First-principles data

sulphotsumoite (Bi3Te2S), phosphorus substitutional on sulfur, 1 of 6 replaced
functional: MACE-MPA-0 (machine-learned potential)
remark: doubtful: it includes the strain energy of another functional's geometry
substitution energy E_sub: 1.28 eV

L12 PtFe3(111) in Pm-3m, 4.2 Å thick film
functional: PBE
remark: doubtful
spin polarisation in the vicinity of the Fermi level: -59.58 %

SrBiO2Cl in Cmcm, (100) surface, 5.7 Å film
functional: PET-OMat-S (machine-learned potential)
surface energy: 0.69 J/m2

ZnCu4(110) in I4/m, 8.2 Å thick film
functional: revPBE
remark: doubtful: it includes the strain energy of another functional's geometry
surface energy: 1.80 J/m2

Al2GaIn2P5 in Cm
functional: PET-OMAD-S (machine-learned potential)
cell volume per atom: 22.2 A^3/atom

hafnium diboride, (11-20) thin film, thickness ≈ 8 Å
functional: PBEsol
a-axis length: 3.447 Å
b-axis lattice constant: 5.416 Å
mean distance to the closest neighbouring atom: 1.996 Å
height difference Δz between the highest and lowest atoms: 6.385 Å

Rb2SbCl6 in Fm-3m, neutral O interstitial, 36-atom cell, from the pure elements
functional: SCAN
remark: doubtful: it includes the strain energy of another functional's geometry
formation enthalpy: 0.12 eV

In6Cd6ZnMg3 in P1
functional: PET-OMat-S (machine-learned potential)
cell volume per atom: 23.8 A^3/atom

AlGaO3(0001) in R-3, 8.9 Å thick film
functional: HSE06@PBE
theoretical direct band gap: 5.236 eV
expt.: AlGaO3 (alloy, R-3c): band gap = 6.45 eV (film, XPS energy-loss onset)

HfTiCO in R3m, Zr substituting for Ti, 1 in 7
functional: MACE-MPA-0 (machine-learned potential)
substitution energy E_sub: 0.09 eV

ZrHfS2Se2 in P3m1, phosphorus substitutional on selenium (next to 3 Hf), 1 of 8 replaced
functional: HSEsol
theoretical largest spacing between adjacent energy levels near the Fermi level: 0.629 eV
theoretical HOMO-LUMO energy gap ΔEHL: 0.000 eV

Ti6CN5 in P-1, selenium substitutional on nitrogen (site 1 of 3), 1 of 10 replaced
functional: r2SCAN
substitution energy E_sub: 4.97 eV

InBP2 in R3m, (11-20) surface, 5.4 Å film
functional: r2SCAN+rVV10
IP: 4.32 eV

cadmium germanium nitride, (11-20) thin film, thickness t ≈ 8 Å (ordered-cell indices), Pb substitution at the outermost Cd sites
functional: PBEsol
IP: 4.67 eV

TiTa2C3 in Immm
functional: r2SCAN
mean density of states in a window of roughly ±0.2 eV centred on EF: 0.294 states/eV per atom

BiSc3O6 in R3
functional: MACE-MPA-0 (machine-learned potential)
cell volume per atom: 13.1 A^3/atom

Mo4SSe3Te4 in P3m1, arsenic substitutional on tellurium (site 4 of 4), 1 of 12 replaced
functional: LDA
remark: doubtful: it includes the strain energy of another functional's geometry
substitution energy E_sub: 0.44 eV

SnWO4(100) in Cmmm, 13.6 Å thick film
functional: PBEsol
remark: doubtful
surface energy: 0.42 J/m2

V2CO2 in I-4m2, nanosheet, 3-layer
functional: PBE+D3(BJ)
mean density of states in a window of roughly ±0.2 eV centred on EF: 0.767 states/eV per atom
spin polarisation in the vicinity of the Fermi level: 47.65 %
max. atomic spin moment ms: 0.418 μ_B

TiSi4C5 in R3m, nitrogen substitutional on carbon (site 4 of 5), N doping level: 20%
functional: PBEsol
remark: doubtful
theoretical largest spacing between adjacent energy levels near the Fermi level: 0.526 eV

In4GaSb3As2 in Cm
functional: PBEsol
mixing energy relative to In4GaSb5 and In4GaAs5 in the Imm2 structure: 9.554 meV atom⁻¹

NiCo2V3Si3 in P3m1, neutral vacancy on the silicon sublattice (next to 1 Co and 3 Ni), 36 atoms per supercell
functional: PBE
mean outward relaxation of the nearest neighbours around the defect: 0.045 Å
maximum host-atom displacement: 0.083 Å

NbTaHfC3(010) in Imm2, 6.7 Å thick film
functional: PBEsol
surface energy: 1.77 J/m2

PbMgO2(100) in P4/nmm, 4.8 Å thick film
functional: PBEsol+D3(BJ)
remark: doubtful: it includes the strain energy of another functional's geometry
surface energy: 1.63 J/m2